DFT results

kesterite Cu2Se4SnZn was studied in r2SCAN+D3(BJ), where its mean atomic volume equals 23 Å3/atom. When Cu2Se4SnZn (I-42m) is measured, the volume is 22.93 Å³/atom (diffraction). Within HSE06, CsLi2Sb [Fm-3m] is found to have a mean atomic volume of 28 Å3/atom.